Calculated properties

[r²SCAN] La3CoO in Pnma: bulk modulus = 65 GPa
[r²SCAN] Si7P9H3 in P3, no. 143: bulk modulus = 24 GPa
[r²SCAN] Ag3Au2In in R32, no. 155: bulk modulus = 112 GPa
[GGA-PBEsol] zirconium carbosulfide MAX phase in P63/mmc, no. 194: bulk modulus = 182 GPa [lab value: bulk modulus = 186 GPa (powder, 295 K, synchrotron XRD in a diamond anvil cell to 46 GPa)]
[r²SCAN] CoNi2Si6 in Immm, no. 71: bulk modulus = 184 GPa
[r²SCAN] Hg3Zn4Se7 in P63, no. 173: bulk modulus = 57 GPa
[r2SCAN+U] NiMnPt2O6 in Cmmm, no. 65: bulk modulus = 209 GPa
[r2SCAN+rVV10] CaGe5(P2Se6)3 in Pc: bulk modulus = 22 GPa
[r²SCAN] TiNbMn2Co4 in P4/mmm, no. 123: bulk modulus = 176 GPa
[r²SCAN] K3Ba4Mn12Ga4As16 in P-3m1, no. 164: bulk modulus = 46 GPa
[r2SCAN+rVV10] Li2Cd3GeTe3Se2S in Cm, no. 8: bulk modulus = 30 GPa
[r2SCAN+rVV10] thallium indium disulfide-II in R-3m, no. 166: bulk modulus = 58 GPa
[r²SCAN] HfSn(BO3)2 in P-1, no. 2: bulk modulus = 61 GPa
[r2SCAN+rVV10] CaGeTe2 in Pm, no. 6: bulk modulus = 35 GPa
[r2SCAN+rVV10] InTa2AsSe2 in P-6m2: bulk modulus = 73 GPa
[r²SCAN] CaV2O6 (calcium metavanadate) in C2/m, no. 12: bulk modulus = 62 GPa [lab value: bulk modulus = 49.1 GPa (powder, high-pressure synchrotron X-ray diffraction)]